Calculated properties

At the r²SCAN level, Ba6NiZn3 (C2/m, No. 12) shows a formation energy of -0.1 eV per atom.

According to r²SCAN, K2HgMnF6 (Fm-3m, No. 225) has a largest atomic moment of 4.05 μB, a magnetisation of 0.00 T and a lead of parallel spins over the best other order of -42 meV per magnetic atom.

According to r²SCAN+rVV10, LaNi2SbO6 (P6_3/m, No. 176) has a magnetic moment of 0.0 μB per atom.

In the lab, PdCl2 (phase not stated) shows a cohesive energy of 2.83 eV per atom (heats of formation). In the lab, PdCl2 (rhombic, Pnnm) shows a density of 4 g/cm³. At the GGA-PBE level, PdCl2 (P4/mmm, No. 123) shows a density of 2.91 g/cm³, an energy above competing phases of 85 meV/atom and a cohesive energy of 2.65 eV/atom.

At the r²SCAN level, LiCo2FeS4 (Pc, No. 7) shows a volume of 19 Å³ per atom.

As measured, Rb2Sn2O3 (R-3m) has a volume of 23.07 Å³/atom (diffraction). At the GGA-PBE level, Rb2Sn2O3 (I2_13, No. 199) shows a volume of 25 Å³ per atom.

According to HSEsol, KZnInAs2 (I-4m2, No. 119) has a formation energy of -0.4 eV per atom.

At the r²SCAN level, Y5CoGe3 (P6_3/mcm, No. 193) shows a formation energy of -0.7 eV per atom.